Computed values

alpha-tellurium dioxide (space group P41212), -3% biaxial strain in the (110) plane by r2SCAN+D3(BJ) (remark: without LO-TO splitting) => ω_max(Γ) 780 1/cm [experiment: TeO2 (P41212): highest zone-centre phonon = 786 cm⁻¹ (at 85 K, by Raman scattering, on a single crystal)]
GeSi9C2 (space group Pmm2), +0.8% uniaxial strain along [100] by DFT (PBEsol) => density of states N(E) averaged over approximately EF ± 0.4 eV 0.072 states/eV per atom, energy relative to the unstrained structure 0.460 meV atom⁻¹, uniaxial normal stress (compression negative) 1.086 GPa
Ag2CaSiS4 (space group I222) by DFT (PBEsol) (remark: without LO-TO splitting) => ω_max(Γ) 504 1/cm
SnNa2GeI6 (space group R3) by PET-MAD-S 1.6 (machine-learned potential) => formation energy from the elements -1.0 eV atom⁻¹
Mo3Nb2HfN6 (space group P312) by DFT (PBEsol) => density of states N(E) averaged over approximately EF ± 0.4 eV 0.369 states/eV per atom, arithmetic mean of the Voigt and Reuss shear moduli 201.4 GPa, aggregate Young's modulus Y (VRH) 504.6 GPa, c11 518.1 GPa, c12 242.4 GPa, c13 197.8 GPa
Cr2HfSiC4 (space group P3m1) by MACE-MPA-0 (machine-learned potential) => bulk modulus 162 GPa
ReLi3O4 (space group I-42m), at 10 GPa by GW (G₀W₀@r2SCAN) => calculated E_gap 2.0 eV
Ru3Al5 (space group P-6m2) by hybrid DFT (HSE06) (remark: doubtful) => density of states N(E) averaged over approximately EF ± 0.2 eV 0.344 states/eV per atom
SrMg2N2 (space group P-3m1), -1.5% uniaxial strain along [1-100] by AM05 => cell volume per atom 14 Å3/atom
In3NAsSb (space group P3m1), +1% uniaxial strain along [1-100], other dimensions held by DFT (r2SCAN) (remark: doubtful) => Drude ħω_p (rms average over x, y and z) 1.968 eV
HfSnS4 (space group P3m1), -1.5% biaxial strain in the (0001) plane by r2SCAN+D3(BJ) => cell volume per atom 22 Å3/atom
PtHgCl6 (space group C2/m), -3% uniaxial strain along [001] by HSE06+D3 => calculated direct band gap 2.586 eV, energy relative to the unstrained structure 2.002 meV atom⁻¹, uniaxial normal stress (compression negative) -0.790 GPa
Sr2CN2O (space group R-3m) by MS1 => hole conductivity effective mass (directional harmonic mean) 1.056 m_e
CaGe (space group Cmcm), -3% biaxial strain in the (001) plane by DFT (r2SCAN) => longest Ge–neighbour distance in the first coordination sphere 2.583 Å, strain perpendicular to the (001) plane 1.522 %
CdZn3Mg2Se2Te4 (space group C2) by DFT (r2SCAN) => cell volume per atom 29 Å3/atom
InPdCuY (space group F-43m), on the lattice of YPtPdIn by DFT (r2SCAN) => average nearest-neighbor distance 2.924 Å, mean Cu-site bond distance (CN = 8) 2.924 Å
BaSrSeTe (space group R3m) by DFT (PBEsol) => calculated direct band gap 2.014 eV
Sc6SiGeC2 (space group Fm-3m) by hybrid DFT (HSE06) (remark: without LO-TO splitting) => ω_max(Γ) 591 1/cm
AuSr2 (space group Fm-3m) by SevenNet-0 (machine-learned potential) => bulk modulus 24 GPa
Ti3BC3 (space group P4/mmm), on the lattice of Sc3BC3 by DFT (r2SCAN) => electrical resistivity at 300 K 63 μΩ-cm
Sr2Li3NaO4 (space group Cm) by mTASK => calculated E_gap 6.4 eV
CrNb2 (space group I4/mcm) by HISS => density of states N(E) averaged over approximately EF ± 0.2 eV 0.659 states/eV per atom
Zn3PbSe2Te2 (space group Amm2) by DFT (r2SCAN) => calculated E_gap 1.2 eV
Ta4P4TeSe3 (space group C2) by DFT (PBEsol) (remark: doubtful: it relaxed to a cell whose proportions differ from the given one's by over 8%) => cell volume per atom 18 Å3/atom